Y₂Sc₄AlInN₈ (space group Fmmm) / MACE-MPA-0 (machine-learned potential) / average volume per atom 12 Å3/atom
NbTe4 (space group P4/mcc) / PET-MAD-S 1.6 (machine-learned potential) / average volume per atom 30 Å3/atom; vs measured: volume 28.88 Å³/atom (diffraction)
α′-FeCo / PET-OMat-S (machine-learned potential) / average volume per atom 11 Å3/atom; vs measured: volume 11.66 Å³/atom (diffraction)
CdHgZn₂S₄ (space group Cm) / Stillinger-Weber (force field) / average volume per atom 22 Å3/atom